Simulation summary

[HLE16] kagome-staircase Ni3V2O8: largest spin moment on one atom = 1.467 μB; vs measured: ordered moment = 2.28 μB (single crystal, for Ni, 0.1 K, single-crystal neutron diffraction)
[DFT-PBEsol] 6H-Ba4Ta2O9 in P63/m, #176, Br on the O site (4-fold site), 1 in 18 (remark: doubtful: differences from other cells or methods may come from unequal k-meshes, smearings or other settings): largest spin moment on one atom = 0.245 μB
[optPBE-vdW] (100)-oriented PuOBr surface in P4/nmm, #129, 6.1 Å film: largest spin moment on one atom = 5.001 μB
[vdW-DF] SrVAlS4 in P4/nbm, #125: largest spin moment on one atom = 1.873 μB
[rVV10] Hf3V2Se9Te in P3m1, neutral Te-on-V antisite (next to 3 Se and 3 Te), 45-atom cell: largest spin moment on one atom = 1.339 μB
[hybrid DFT (HSE06)] thortveitite-type Sc2Ge2O7, W on the Sc site, 1 in 8 (remark: doubtful: two programs disagree under PBEsol): largest spin moment on one atom = 1.718 μB
[DFT-PBEsol] Y4Sc3InN8 in R3m, neutral Y vacancy (site 4 of 4), 48-atom cell: largest spin moment on one atom = 0.155 μB
[hybrid DFT (HSE06)] K2OsBr6 in Fm-3m, #225: largest spin moment on one atom = 1.544 μB
[r2SCAN+rVV10] BaFeTeO6 in P312, #149 (remark: doubtful: the run may have ended in a false, metastable or unconverged electronic or spin state): largest spin moment on one atom = 3.419 μB
[HISS] LaUAs2 in P4/mmm (remark: doubtful: the cells may be in different spin or electronic states, so their differences needn't come from the stated change): largest spin moment on one atom = 1.942 μB
[hybrid DFT (HSE06)] (11-20)-oriented TaNb2VN4 surface in P-6m2, #187, 5.8 Å film: largest spin moment on one atom = 1.542 μB
[hybrid DFT (HSE06)] (10-10)-oriented Fe3Co2Pt surface in P-3m1, #164, 10.5 Å film (remark: doubtful: the result may have an error that comes from the set-up or the analysis): largest spin moment on one atom = 3.443 μB
[GAM] Y15AuO24 in R-3, #148: largest spin moment on one atom = 0.777 μB
[hybrid DFT (HSE06)] Ag2FeSiS4 in Pc: largest spin moment on one atom = 3.417 μB
[TASK] Ag2ZnCl4 in I-4, #82, Se on the Cl site, 12.5% Se (remark: doubtful: the cells may differ in a second way, such as a distortion that only some of them made, so their differences needn't come from the stated change): largest spin moment on one atom = 0.465 μB
[MS1] Ca4Sb2S in I-42d, neutral Ca interstitial, 28-atom cell: largest spin moment on one atom = 0.155 μB
[DFT (r2SCAN)] Cu2SO5 in C2/m: largest spin moment on one atom = 0.703 μB; vs measured: ordered moment = 0.86 μB (monoclinic dolerophanite, for Cu, 1.5 K, neutron powder diffraction)
[mBEEF] wolframite-type NiMoO4 in P2/c (remark: not the ground state): largest spin moment on one atom = 1.644 μB; vs measured: NiMoO4 (C2/m): ordered moment = 1.62 μB (for Ni, 1.5 K, neutron powder diffraction)
[BEEF-vdW] SrNiF4, slab model of the (010) surface, about 7 Å thick (on the ordered crystal's own axes), with Br for the outermost F: largest spin moment on one atom = 1.621 μB
[N12-SX] (110)-oriented MgVO3 surface in Cmcm, #63, 9.3 Å film: largest spin moment on one atom = 0.964 μB
[MGGAC] LiNbO3-type MgTiO3, Ru on the Ti site, 1 in 8 (remark: doubtful: differences from other cells or methods may come from unequal k-meshes, smearings or other settings): largest spin moment on one atom = 1.513 μB
[DFT-PBEsol] Cs2RuCl6 in Fm-3m, #225: largest spin moment on one atom = 1.307 μB
[r2SCAN+D3(BJ)-ATM] VNbO4 in C2/m, (110) surface, 3.7 Å film: largest spin moment on one atom = 1.596 μB
[DFT (r2SCAN)] zircon-type LuVO4, W on the Lu site, 1 in 6 (remark: doubtful): largest spin moment on one atom = 0.902 μB